r2SCAN meta-GGA run on V2NbN3 [P-6], +2.25% biaxial strain in the (0001) plane finished: cell length a = 5.121 Å, lattice parameter c = 2.762 Å, ρ = 6.269 g/cm^3, ⟨dNN⟩ = 1.987 Å, minimum distance from Nb to its nearest neighbors = 2.158 Å, longest center-to-vertex distance in the Nb coordination polyhedron = 2.158 Å
r2SCAN meta-GGA run on ordered Ge0.25Si0.75O2 [C2, No. 5], under biaxial strain of +1% in the (001) plane finished: cell length a = 7.139 Å, cell length b = 7.130 Å, lattice parameter c = 6.941 Å, ρ = 2.678 g/cm^3, ⟨dNN⟩ = 1.626 Å, minimum distance from Ge to its nearest neighbors = 1.737 Å
DFT (PBE) run on Ga3AlP2As2 [Cm, No. 8], uniaxially strained by -1.5% along [001] finished: cell length a = 13.22 Å, cell length b = 3.995 Å, lattice parameter c = 6.782 Å, ρ = 4.221 g/cm^3, ⟨dNN⟩ = 2.403 Å, minimum distance from Al to its nearest neighbors = 2.387 Å
DFT (PBE) run on ordered InP0.25As0.75 [Cmm2, No. 35] finished: cell length a = 8.679 Å, cell length b = 17.33 Å, lattice parameter c = 6.126 Å, ρ = 5.154 g/cm^3, ⟨dNN⟩ = 2.631 Å, minimum distance from As to its nearest neighbors = 2.665 Å
r2SCAN meta-GGA run on Pb3Sn2ZnTe6 [P4mm, No. 99] finished: cell length a = 4.532 Å, lattice parameter c = 19.00 Å, ρ = 7.188 g/cm^3, ⟨dNN⟩ = 3.018 Å
DFT (PBE) run on ScAlN2 [P4/mmm], at 6 GPa finished: cell length a = 3.036 Å, lattice parameter c = 4.312 Å, ρ = 4.176 g/cm^3, ⟨dNN⟩ = 2.147 Å, minimum distance from Sc to its nearest neighbors = 2.147 Å, longest center-to-vertex distance in the Sc coordination polyhedron = 2.156 Å
DFT (PBE) run on beta-Sn3N4 finished: cell length a = 8.941 Å, lattice parameter c = 3.471 Å, ρ = 5.696 g/cm^3, ⟨dNN⟩ = 2.052 Å, minimum distance from N to its nearest neighbors = 2.049 Å, longest center-to-vertex distance in the N coordination polyhedron = 2.078 Å [experiment: Sn3N4 (γ, spinel, Fd-3m): density 7.42 g/cm³]
DFT (PBEsol) run on LaNbS4 [I-4m2, No. 119], external pressure of 3 GPa finished: cell length a = 5.024 Å, lattice parameter c = 12.25 Å, ρ = 3.869 g/cm^3, ⟨dNN⟩ = 2.447 Å, mean La-site bond distance (CN = 6) = 2.722 Å
DFT (PBEsol) run on Li2BiNbSe6 [P4/m, No. 83], external pressure of 0.5 GPa finished: cell length a = 6.919 Å, lattice parameter c = 5.245 Å, ρ = 5.221 g/cm^3, ⟨dNN⟩ = 2.641 Å, minimum distance from Nb to its nearest neighbors = 2.537 Å, longest center-to-vertex distance in the Nb coordination polyhedron = 2.623 Å
DFT-LDA run on 4H-Cu, uniaxially strained by +0.5% along [11-20] finished: cell length a = 2.487 Å, lattice parameter c = 8.115 Å, ρ = 9.673 g/cm^3, ⟨dNN⟩ = 2.486 Å, minimum distance from Cu to its nearest neighbors = 2.486 Å, longest center-to-vertex distance in the Cu coordination polyhedron = 2.501 Å [experiment: unstrained Cu (Fm-3m): density 8960 kg/m³ (at STP)]
r2SCAN meta-GGA run on TiNbN2 [P2/m] finished: cell length a = 5.356 Å, cell length b = 3.042 Å, lattice parameter c = 7.464 Å, ρ = 6.914 g/cm^3, ⟨dNN⟩ = 2.138 Å, angle between the a and c axes of the conventional cell = 90.77 °
r2SCAN meta-GGA run on Mg3ZnCd2S3Se3 [Cm, No. 8], uniaxially strained by +3% along [010] finished: cell length a = 7.025 Å, cell length b = 12.74 Å, lattice parameter c = 7.004 Å, ρ = 3.881 g/cm^3, ⟨dNN⟩ = 2.463 Å, minimum distance from S to its nearest neighbors = 2.372 Å
DFT (PBEsol) run on Sr2TiBiO6 [Fm-3m] finished: cell length a = 8.212 Å, ρ = 6.333 g/cm^3, ⟨dNN⟩ = 2.157 Å
DFT (PBEsol) run on Ag [Fm-3m, No. 225], external pressure of 6 GPa finished: cell length a = 3.993 Å, ρ = 11.26 g/cm^3, ⟨dNN⟩ = 2.823 Å, minimum distance from Ag to its nearest neighbors = 2.823 Å, longest center-to-vertex distance in the Ag coordination polyhedron = 2.823 Å, ΔV/V0 = -4.355 % [experiment: Ag (Fm-3m) at ambient pressure: a = 4.08 Å (photographic X-ray diffraction), density 10.492 g/cm³ (293 K, annealed)]
r2SCAN meta-GGA run on IrRhPt6 [P-6m2] finished: cell length a = 5.464 Å, lattice parameter c = 4.658 Å, ρ = 20.21 g/cm^3, ⟨dNN⟩ = 2.715 Å, minimum distance from Rh to its nearest neighbors = 2.732 Å, longest center-to-vertex distance in the Rh coordination polyhedron = 2.808 Å
DFT (PBE) run on Nb5CrSn5 [Immm] finished: cell length a = 5.703 Å, cell length b = 9.278 Å, lattice parameter c = 16.89 Å